At the r²SCAN level, a nanosheet of SiSbSe3 shows an IP of 5.6 eV.

According to HSE, tetragonal Cu3AuIn8 [P422] has a volume per atom of 21 Å³ per atom.

According to HISS, C15 NbCr2 [Fd-3m] has a DOS within ~0.4 eV of EF of 0.582 states/eV per atom.

At the OFR2 level, the (110) face of orthorhombic V2MoSi [Ama2] (9.6 Å thick film) shows a calculated band gap of 0.0 eV.

According to DFT-LDA, trigonal W2TiSiC4 [P3m1] (remark: doubtful: it includes the strain energy of another functional's geometry) has a formation energy from the elements of 0.2 eV per atom.

According to GGA-PBEsol, the (010) surface of In2MnNiO6 [P21/c] (8.0 Å film) has a CBM depth below vacuum of 5.2 eV.

At the r2SCAN-L level, a neutral S-on-Pt antisite defect (SPt) (next to 6 S) in trigonal HfPt2S3Se3 [P3m1] (36 atoms per supercell, pure elements as reference) (remark: doubtful: it includes the strain energy of another functional's geometry) shows a defect formation enthalpy ΔHf of 2.9 eV.

According to AM05, monoclinic ZnCdHg4Se2Te4 [C2] (remark: doubtful: it includes the strain energy of another functional's geometry) has an E_mix (ref. CdHg2SeTe2 and ZnHg2SeTe2, both C2) of 2.145 meV per atom.

At the AM05 level, a neutral Mg-on-Ag antisite defect (MgAg) in trigonal Mg3Y3Ag2Zn [P31m] (27 atoms per supercell, pure elements as reference) (remark: doubtful: it includes the strain energy of another functional's geometry) shows a defect formation enthalpy ΔHf of 0.8 eV.

According to r2SCAN+rVV10, monoclinic Sr6Co2C6P5N [Pm] (remark: doubtful) has a hole conductivity effective mass (directional harmonic mean) of 1.230 m0.

At the GGA-PBEsol level, a neutral vacant As site (VAs) (site 4 of 5) in monoclinic Al7P2As5 [Cm] (42 atoms per supercell) shows a net spin magnetisation per cell of 1 Bohr magnetons and a maximum local spin moment of 0.073 Bohr magnetons.

When PtCoO2 (R-3m) is measured, a = 2.823, c = 17.808 Å (delafossite, hexagonal setting, powder XRD). At the r²SCAN level, PtCoO2 delafossite shows a lattice constant a of 2.824 Å and a cell parameter along the c axis of 17.84 Å.

According to r2SCAN+rVV10, HfCo2Al [Fm-3m] has a DOS within ~0.4 eV of EF of 0.352 states/eV per atom, a spin polarisation of the electronic states near the Fermi level of 75.45 % and a maximum local spin moment of 0.762 Bohr magnetons.

At the r²SCAN level, Cl replacing S (ClS) in orthorhombic ordered CdS0.25Te0.75 [Pmm2] (on 1 of 4 sublattice sites) shows a substitution energy E_sub of 0.6 eV.

According to GGA-PBEsol, F replacing O (FO) (site 1 of 24) in monoclinic K4H4Se2Mo5O23 [C2] (on 1 of 46 sublattice sites) has a lattice constant a of 19.51 Å, a lattice parameter b of 10.18 Å, a cell parameter along the c axis of 11.78 Å, an average nearest-neighbor distance at the 2-coordinate dopant site of 1.453 Å and an atomic volume change ΔΩ/Ω0 of -0.234 %.

According to GGA-PBEsol, a neutral vacant Mo site (VMo) in orthorhombic MoO3 [Pnna] (32 atoms per supercell) has an avg. 1NN radial relaxation around the defect (+ outward, − inward) of -0.480 Å and a largest displacement of a host atom of 1.741 Å.

At the OFR2 level, the (001) face of orthorhombic AgZn4 [Immm] (6.8 Å thick film) shows a DOS within ~0.2 eV of EF of 0.358 states/eV per atom.

According to GGA-PBEsol, As replacing P (AsP) (next to 2 Hf and 4 Zr) in cubic ordered Hf0.25Zr0.75P [Pm-3m] (on 1 of 16 sublattice sites) has a DOS within ~0.4 eV of EF of 0.441 states/eV per atom.

In experiments on Fe0.25Ni0.75 (Pm-3m), the saturation moment per atom is 1.22 μB (single crystal, 300 K, atomically ordered, volume magnetization). According to optB86b-vdW+SOC, hexagonal Ni3Fe [P63/mmc] has a net magnetization of 1.1 μ_B/atom.

At the GGA-PBEsol level, the (11-20) face of rhombohedral SrPuO4 [R-3m] (7.8 Å thick film) shows a mean nearest-neighbour distance of 2.088 Å, a film thickness (nucleus to nucleus) of 6.077 Å and a shortest interatomic distance of 1.922 Å.

According to HSE, a neutral In vacancy (site 3 of 4) in MgIn9Ga2 [P4/mmm] (24-atom cell, from the pure elements) (remark: doubtful: it includes the strain energy of another functional's geometry) has a defect formation enthalpy ΔHf of 0.5 eV.

According to HSE, the (010) surface of MnPdTe4 [C2/m] (8.0 Å film) (remark: doubtful: it includes the strain energy of another functional's geometry) has a surface energy γ of 0.4 J m⁻².

At the PET-OMat-S (machine-learned potential) level, tetragonal VSnO4 [I41md] (remark: without LO-TO splitting) shows a maximum zone-center phonon frequency (no LO-TO splitting) of 730 cm-1.

At the r²SCAN level, a neutral Ac vacancy in AcScO3 [R-3c] (40-atom cell) shows an avg. 1NN radial relaxation around the defect (+ outward, − inward) of 0.317 Å and a largest displacement of a host atom of 0.317 Å.

According to N12, the (110) face of tetragonal ordered Hf0.5Zr0.5O2 [I41/amd] (7.1 Å thick film) has an IP of 5.1 eV.

According to SevenNet-l3i5+D3(BJ) (machine-learned potential), Si substituting for In in InAl4P5 [Cm] (1 in 5) has a substitution energy E_sub of -0.1 eV.

At the r²SCAN level, V substituting for Ti in Ti2Rh [I4/mmm] (1 in 18) shows a lattice constant a of 3.041 Å, a cell parameter along the c axis of 9.784 Å, an average nearest-neighbor distance at the 14-coordinate dopant site of 2.867 Å and an atomic volume change ΔΩ/Ω0 of -0.798 %.

According to DFT-LDA, a neutral C interstitial in La3N2S [P-3m1] (24-atom cell) has a DOS within ~0.4 eV of EF of 0.192 states/eV per atom.

At the GGA-PBEsol level, a neutral vacant Mn site (VMn) in orthorhombic MnAu5Zn2 [Pbam] (32 atoms per supercell) shows a DOS within ~0.4 eV of EF of 0.372 states/eV per atom, a spin polarisation of the electronic states near the Fermi level of -12.99 %, a net spin magnetisation per cell of 11.77 Bohr magnetons and a maximum local spin moment of 3.822 Bohr magnetons.

At the SevenNet-0 (machine-learned potential) level, the (100) surface of SrAgZn2In [Imm2] (4.3 Å film) shows a surface energy γ of 0.6 J m⁻².

At the r²SCAN level, N replacing S (NS) in a sheet of ZrS2 (on 1 of 24 sublattice sites) (remark: doubtful) shows a work function φ of 7.1 eV.

At the HSE level, P substituting for N in Zr3InN [Cmcm] (1 in 6) shows a substitution energy E_sub of 1.2 eV.